Computed values

MnFe (space group P4/mmm, #123)
functional: MACE-MPA-0 (machine-learned potential)
volume: 10.8 Å³ per atom

WMoO6 (space group Imma)
functional: PET-OMat-S (machine-learned potential)
volume: 14.3 Å³ per atom

Au2P3TeI2 (space group Pm, #6)
functional: optB88-vdW
volume: 26.6 Å³ per atom

NbVN2 (space group P3m1, #156)
functional: PET-MAD-S 1.6 (machine-learned potential)
volume: 11.8 Å³ per atom

PdNiGe2 (space group Pmn21, #31)
functional: GGA-PBE
volume: 15.2 Å³ per atom

galena (PbS)
functional: PET-OMat-S (machine-learned potential)
volume: 27.0 Å³ per atom
experiment: volume = 25.91 Å³/atom (150 K, diffraction)

rock-salt LiBr (space group Fm-3m, #225)
functional: r²SCAN
volume: 20.6 Å³ per atom
experiment: volume = 20.81 Å³/atom (diffraction)

YSc2AlN4 (space group I-4m2, #119)
functional: LDA
volume: 11.2 Å³ per atom

Ti2CS (space group P63/mmc)
functional: r²SCAN
volume: 12.5 Å³ per atom
experiment: volume = 12.49 Å³/atom (diffraction)

Cs2CdHgCl6 (space group Fm-3m, #225)
functional: PET-OMat-S (machine-learned potential)
volume: 30.9 Å³ per atom

NaBiF6 (space group Fm-3m, #225)
functional: GGA-PBEsol
volume: 19.9 Å³ per atom
experiment: NaBiF6 (R-3): volume = 16.36 Å³/atom (diffraction)

dhcp Pd
functional: EAM (force field)
volume: 14.7 Å³ per atom
experiment: Pd (Fm-3m): volume = 14.71 Å³/atom (diffraction)

VTaSe4 (space group Cmmm, #65)
functional: PET-OMat-S (machine-learned potential)
volume: 22.7 Å³ per atom

L21 VMn2Al
functional: MACE-MPA-0 (machine-learned potential)
volume: 12.2 Å³ per atom

NiAuSn2 (space group P-3m1, #164)
functional: GGA-PBE
volume: 20.2 Å³ per atom

Ba2WTeO8 (space group I-4, #82)
functional: GGA-PBE
volume: 17.6 Å³ per atom

Ge2BiSbTeSe4 (space group Cm)
functional: MACE-MPA-0 (machine-learned potential)
volume: 29.7 Å³ per atom

In4AlB3Sb4As4 (space group Imm2, #44)
functional: GGA-PBE
volume: 25.1 Å³ per atom

TaNb2P3 (space group Cc)
functional: PET-OMAD-S (machine-learned potential)
volume: 15.5 Å³ per atom

SnSi3 (space group R3m, #160)
functional: PET-MAD-S 1.6 (machine-learned potential)
volume: 23.6 Å³ per atom

Cd4SSeTe2 (space group Cm, #8)
functional: PET-OMat-S (machine-learned potential)
volume: 32.0 Å³ per atom

B1 CaSe
functional: PET-MAD-S 1.6 (machine-learned potential)
volume: 26.2 Å³ per atom

Hg3AsSe4I (space group P63mc, #186)
functional: PBE+D3(BJ)
volume: 28.6 Å³ per atom

TiTaAgAl3 (space group Amm2)
functional: GGA-PBE
volume: 16.6 Å³ per atom

AlIn (space group P4/mmm)
functional: GGA-PBE
volume: 22.0 Å³ per atom

Cd2SSe (space group P3m1)
functional: Stillinger-Weber (force field)
volume: 26.2 Å³ per atom

Cu2SeSO8 (space group Amm2)
functional: GGA-PBE
volume: 12.2 Å³ per atom

zinc-blende GaN (space group F-43m, #216)
functional: GFN1-xTB (tight binding)
volume: 12.9 Å³ per atom
experiment: GaN (P63mc): volume = 11.52 Å³/atom (diffraction)

PtCu4 (space group R-3m, #166)
functional: PET-OMat-S (machine-learned potential)
volume: 12.8 Å³ per atom

Hf2RuNi (space group Fm-3m, #225)
functional: SevenNet-l3i5 (machine-learned potential)
volume: 16.7 Å³ per atom

ZrN (space group Immm)
functional: PET-OMAD-S (machine-learned potential)
volume: 11.8 Å³ per atom
experiment: ZrN (Fm-3m): volume = 11.99 Å³/atom (diffraction)

OsSb2 (space group Pnnm, #58)
functional: LDA
volume: 21.3 Å³ per atom
experiment: volume = 21.24 Å³/atom (298 K, diffraction)